Simulation summary

Calculations on Zn₃V₂O₈ (zinc orthovanadate) (P1̄) with AM05 yield a calculated minimum direct band gap of 2.619 eV. Experiment gives Zn3V2O8 (Cmce) a band gap of 2.96 eV (powder, UV-vis absorption edge with integrating sphere). With r2SCAN meta-GGA, we obtain for GaAl₄P₄Bi (R3m) an atomic volume of 22.4 Å^3/atom. Calculations on Ir₃CuAl₄ (P4/mmm) with r2SCAN meta-GGA yield an atomic volume of 13.3 Å^3/atom. With r2SCAN+rVV10, we obtain for BaNiRhP2 (I-4m2) a formation energy from the elements of -0.96 eV atom⁻¹. Calculations on LaY4Ag (P4/mmm) with SevenNet-0 (machine-learned potential) yield a bulk modulus B0 of 43 GPa. Calculations on Sc₃Te₂Se (P3̄m1) (-4.5% strain along [0001], no Poisson relaxation) with r2SCAN meta-GGA (remark: without LO-TO splitting) yield a highest phonon wavenumber at q = 0 (without LO–TO splitting) of 249 1/cm. Calculations on Sc₃HfGa₂C₂ (P3m1) with SevenNet-l3i5 (machine-learned potential) (remark: without LO-TO splitting) yield a highest phonon wavenumber at q = 0 (without LO–TO splitting) of 572 1/cm. Calculations on CsIO₃ (cesium iodate) (R3m) with r2SCAN+D4 yield a min. optical phonon freq. at Γ (imag. as negative) of 81.97 1/cm, a mean clamped-ion dielectric constant of 3.259, a directionally averaged long-wavelength refractive index of 1.805 and a birefringence Δn (ne − no) of -0.117. Calculations on TiAlCo4 (F-43m) with MACE-MPA-0 (machine-learned potential) yield a formation energy from the elements of -0.31 eV atom⁻¹. Calculations on Cs2CaClI3 (Immm) with DFT (PBEsol) (remark: doubtful) yield a hole eff. mass (directional harmonic avg.) of 1.420 m_e. With AM05, we obtain for CaMgAgLa (Imm2) an atomic volume of 27.0 Å^3/atom. With r2SCAN meta-GGA, we obtain for RuIn3 (P42/mnm) (+1.6% uniaxial strain along [110]) an elastic strain energy of 2.377 meV per atom and a stress along the uniaxial loading direction (positive for tension) of 2.096 GPa. Calculations on ZnGa2SnAs4 (I-42m) with DFT-LDA yield a formation energy from the elements of -0.23 eV atom⁻¹. With PET-OMAD-S+D3(BJ) (machine-learned potential), we obtain for Cu₂GaAlO₄ (P6̄m2) a bulk modulus B0 of 179 GPa. With DFT (PBEsol), we obtain for KBiF₄ (P4/mmm) a min. optical phonon freq. at Γ (imag. as negative) of 64.22 1/cm, a mean clamped-ion dielectric constant of 2.773, a directionally averaged long-wavelength refractive index of 1.665 and a birefringence Δn (ne − no) of -0.151. With MACE-MPA-0 (machine-learned potential), we obtain for CuAg3Ge2S4Te2 (P1) a formation energy from the elements of -0.21 eV atom⁻¹.